Computed values

When As1 Ga8 Sb7 (F-43m, No. 216) is calculated with SevenNet-l3i5 (machine-learned potential), the mean atomic volume is 28.6 Å^3/atom. We ran GGA-PBE on BaCaTi2O6 (P4/mmm) (+1.5% biaxial strain in the (110) plane) and found that its mean atomic volume is 12.6 Å^3/atom. We ran GGA-PBEsol on Cd4 Se1 Te3 (R3m, No. 160) (at 6 GPa) and found that its mean atomic volume is 29.6 Å^3/atom. When HfSi2O6 (C222) is calculated with GGA-PBE, the mean atomic volume is 17.2 Å^3/atom. When SiO2 (Fddd) (+1.2% uniaxial strain along [001]) is calculated with SevenNet-l3i5 (machine-learned potential), the mean atomic volume is 14.1 Å^3/atom. When unstrained SiO2 (P3121) is measured, the volume is 12.58 Å³/atom (diffraction). We ran GGA-PBEsol on Ga2 Ge1 Mg1 N4 (I-4, No. 82) (+1.5% biaxial strain in the (110) plane) and found that its mean atomic volume is 11.8 Å^3/atom. We ran GGA-PBEsol on CsKPb2I6 (P4/mmm) and found that its mean atomic volume is 48.8 Å^3/atom. We ran r²SCAN on C1 Si11 (P3m1, No. 156) and found that its mean atomic volume is 18.6 Å^3/atom. We ran LDA on alpha-cristobalite GeO2 (P41212) (+0.5% uniaxial strain along [110]) and found that its mean atomic volume is 12.9 Å^3/atom. Measurements on unstrained GeO2 (P42/mnm) find a volume of 9.26 Å³/atom (diffraction). When moissanite-6H (SiC) (+1.5% biaxial strain in the (0001) plane) is calculated with MEAM (force field), the mean atomic volume is 10.6 Å^3/atom. Measurements on unstrained SiC (6-layer polytype, P63mc) find a volume of 10.36 Å³/atom (diffraction). When rhombohedral B<sub>4</sub>C (R-3m, No. 166) is calculated with MACE-MPA-0 (machine-learned potential), the mean atomic volume is 7.4 Å^3/atom. When Au4 Cu3 Pd1 Sn4 (C2/m, No. 12) (at 1.5 GPa) is calculated with GGA-PBEsol, the mean atomic volume is 17.9 Å^3/atom. When Ga1 N2 Sc1 (Pmmn, No. 59) is calculated with PET-MAD-S 1.6 (machine-learned potential), the mean atomic volume is 10.4 Å^3/atom. We ran r²SCAN on 2H-Si (+1.6% uniaxial strain along [0001]) and found that its mean atomic volume is 20.4 Å^3/atom. As measured, unstrained Si (Fd-3m) has a volume of 20.02 Å³/atom (diffraction). When Mn2 Ni1 Zn1 (P4/mmm, No. 123) (-1% uniaxial strain along [100]) is calculated with PET-OMat-S (machine-learned potential), the mean atomic volume is 13.0 Å^3/atom. When Nb5 Ru7 Ta1 Ti1 (Amm2, No. 38) is calculated with GGA-PBE, the mean atomic volume is 15.8 Å^3/atom.